Computed values

r2SCAN predicts that a (0001)-oriented Mn₃Sn surface (space group P6₃/mmc, No. 194) (film thickness 6.5 Å) has a density of states within about 0.2 eV of the Fermi level of 0.846 states/eV per atom, a spin polarisation near the Fermi level of -42.00 % and a largest spin moment on one atom of 3.814 μB.
PBEsol gives a (111)-oriented L12 Fe₃Ni surface (space group Pm3̄m, No. 221) (film thickness 4.0 Å) a surface energy of 2.53 J/m2.
LDA gives FeTeS (space group P21/c) (remark: doubtful: it includes the strain energy of another functional's geometry) a formation energy of -0.32 eV/atom.
SevenNet-l3i5 (machine-learned potential) gives GaAlAs₂ (space group Cm, No. 8) a volume of 23.8 Å³/atom.
LDA predicts that a neutral missing indium atom (v_In) in ZnIn₂S₄ (space group Fd3̄m, No. 227) (28 atoms per supercell, pure elements as reference) has a formation energy of 5.12 eV.
MACE-MPA-0 (machine-learned potential) gives a (111)-oriented PbF₂ surface (space group Fm3̄m, No. 225) (film thickness 3.4 Å) a surface energy of 0.31 J/m2.
LDA gives AlCl₃ (space group C2/m, No. 12) a formation energy of -1.90 eV/atom. In the lab, AlCl3 (C2/m) shows a formation enthalpy of -704.2 kJ/mol (298.15 K).
PBE gives the (110) surface of θ-Al2O3 (space group C2/m) (5.7 Å film) an ionization potential of 7.15 eV.
PBE predicts that a (110)-oriented ScInN₂ surface (space group P4/mmm, No. 123) (film thickness 9.1 Å) has an electron affinity of 3.66 eV.
SCAN gives TiGe₂O₆ (space group C2, No. 5) an electron effective mass of 1.32 m_e.
PBEsol predicts that a (101̄1)-oriented Li₂SnN₂ surface (space group P3̄m1, No. 164) (film thickness 7.6 Å) has an electron affinity of 2.73 eV.
PBE+D3(BJ) gives W₂Mo₂S₇Se (space group Pm, No. 6) a lattice constant a of 6.345 Å, a lattice constant b of 3.171 Å, a lattice constant c of 10.98 Å, a density of 6.773 g/cm³, a mean distance to the nearest neighbour of 2.412 Å and a β of the conventional cell of 106.7 °.
PBE gives HfTeS₂ (space group P2₁/m, No. 11) (remark: doubtful: it includes the strain energy of another functional's geometry) a formation energy of -1.07 eV/atom.
SevenNet-0 (machine-learned potential) predicts that Ca₄Li₅Al₃ (space group P2/m, No. 10) has a shear modulus (Hill average) of 12.21 GPa, a Young's modulus (Hill average) of 31.70 GPa, a highest zone-centre vibration of the computed cell of 299.2 cm⁻¹, an energy of mixing from CaAl2 and CaLi2 in the Fd-3m structure of -11.76 meV/atom, a Poisson's ratio (Hill average) of 0.298 and a longitudinal speed of sound in a polycrystal of 5.197 km/s.
r2SCAN gives HfZrTi₆N₈ (space group Amm2, No. 38) a density of 6.812 g/cm³, a mean distance to the nearest neighbour of 2.131 Å, a lattice constant a of 4.331 Å, a lattice constant b of 6.140 Å, a lattice constant c of 12.26 Å and a mean distance from Zr to its 6 nearest neighbours of 2.193 Å.
PBE0@PBE gives GeSiO₄ (space group P2₁/c, No. 14) a calculated smallest direct gap of 5.594 eV.
PBE+D3 gives a neutral P vacancy in cristobalite-type BPO4 (space group I-4) (48-atom cell, from the pure elements) (remark: doubtful: it includes the strain energy of another functional's geometry) a formation energy of 14.65 eV.
r2SCAN predicts that Li₂TeO₄ (space group Cmcm, No. 63) has a volume of 11.8 Å³/atom. In experiments on Li2TeO4 (P4122), the volume is 10.82 Å³/atom (diffraction).
PBEsol gives ruthenium incorporated on the titanium sublattice (Ru_Ti) (site 2 of 2) in BaSr₂Ti₃O₉ (space group P3̄m1, No. 164) (sublattice concentration 1/6) a substitution energy of 6.69 eV.
PBE+D3 gives a (110)-oriented rock salt NaCl surface (film thickness 8.0 Å) an ionization potential of 6.36 eV. As measured, NaCl (Fm-3m) has an ionisation energy of 8.54 eV (photoelectric threshold).
PBE gives a (001)-oriented rock salt MgO surface (film thickness 10.5 Å) (remark: doubtful: it includes the strain energy of another functional's geometry) a surface energy of 0.81 J/m2. Experiment gives it a surface energy of 1.2 J/m² ((001) face, extrapolated to 0 K).
LDA predicts that MgZnO₂ (space group Pmc2₁, No. 26) (remark: doubtful: it includes the strain energy of another functional's geometry) has a formation energy of -2.17 eV/atom.
rigid-ion Morse (force field) gives BaSrTiSnO₆ (space group Pmmm, No. 47) a shear modulus (Hill average) of 90.89 GPa, a Young's modulus (Hill average) of 229.2 GPa, a highest zone-centre vibration of the computed cell of 751.4 cm⁻¹, a Poisson's ratio (Hill average) of 0.261, a longitudinal speed of sound in a polycrystal of 6.738 km/s and a transverse speed of sound in a polycrystal of 3.833 km/s.
PBE predicts that lead incorporated on the indium sublattice (Pb_In) in Ti₂Fe₄InAs (space group R3̄m, No. 166) (sublattice concentration 1/4) has a net spin moment of the cell of 1.012 μB and a largest spin moment on one atom of 0.153 μB.